Computed values

Crystal	Space group	Case	experiment	Theory	Remark	Result
Kr (krypton)	No. 194	pressurized to 4 GPa	Kr (solid, Fm-3m) at ambient pressure: band gap 11.7 eV (20 K, optical absorption)	HSE06+D3	-	calculated smallest direct gap 9.017 eV; hole mass (harmonic mean over directions) 1.296 m_e
PbSnO3 (lead metastannate)	No. 148	pressurized to 10 GPa	PbSnO3 (Fd-3m) at ambient pressure: band gap 2.8 eV (powder, UV-vis diffuse reflectance)	LDA	-	calculated smallest direct gap 2.632 eV
C6H4Br2O2Se	No. 7	pressurized to 0.5 GPa	-	rVV10	-	calculated smallest direct gap 2.519 eV
SnSe (tin monoselenide)	No. 87	+0.8% (001) biaxial strain	unstrained SnSe (orthorhombic, Pnma): smallest direct gap 1.2 eV (300 K)	HSE06	-	calculated smallest direct gap 1.834 eV
Ga4BSbAs4	No. 44	-	-	evGW0@r2SCAN	-	calculated smallest direct gap 0.758 eV
C6H2B2Cl2O4	No. 2	pressurized to 6 GPa	-	HSE06+D3	-	calculated smallest direct gap 4.325 eV
In4Al3P2As5	R3m	-	-	PBEsol	-	calculated smallest direct gap 0.424 eV
CaNaAuGeS4	C2	-4.5% biaxial strain in the (010) plane	-	sX-LDA	-	calculated smallest direct gap 2.216 eV
InAl3As3Sb	No. 38	-	-	B3LYP	-	calculated smallest direct gap 1.790 eV
InSb3S2Te4	No. 6	-1% (001) biaxial strain	-	r2SCAN50	doubtful: the step to a band edge, which was taken from another method's bands, may not hold here	calculated smallest direct gap 2.302 eV
gallium aluminum phosphide (Ga2AlP3)	No. 8	pressurized to 4 GPa	-	HSE06@PBE	-	calculated smallest direct gap 2.403 eV
Au2AlBSe4	No. 82	-	-	r2SCAN	-	calculated smallest direct gap 0.701 eV
Na2ZnSiS4	No. 82	pressurized to 2 GPa	-	rev-vdW-DF2+U	-	calculated smallest direct gap 3.354 eV
C10H8I2F2N2Pt	No. 2	pressurized to 0.5 GPa	-	HSE06+D3(BJ)	-	calculated smallest direct gap 3.081 eV
CsHgN3O6	R3	-	-	HSEsol	-	calculated smallest direct gap 3.449 eV
In3Ga3PAs5	No. 146	-1% strain applied along the [0001] axis	-	r2SCAN0	-	calculated smallest direct gap 1.452 eV